DFT results

NiO (space group R-3m) by r2SCAN meta-GGA => theoretical band gap 2.31 eV [expt.: band gap = 4.0 eV (powder, O K-edge x-ray emission and absorption)]
Zn2Si2S3Te3 (space group C2/m, No. 12), applied [001]–[010] shear of +3% by DFT (PBE) => theoretical band gap 0.00 eV
scandium indium gallium oxide Sc2InGaO6 (space group P-3m1, No. 164) by PBE0 => theoretical band gap 4.53 eV
intermetallic W3Al (space group Immm, No. 71) by DFT (PBE) => theoretical band gap 0.00 eV